WC-type VN, uniaxial strain ε = +2% along [1-100] / PBEsol / atomic volume: 8.5 Å^3/atom; vs lab value: unstrained VN (Fm-3m): volume = 8.79 Å³/atom (diffraction)
Tl2TeCl6 [Fm-3m], +0.75% (001) biaxial strain / LDA / electron band mass: 0.43 m0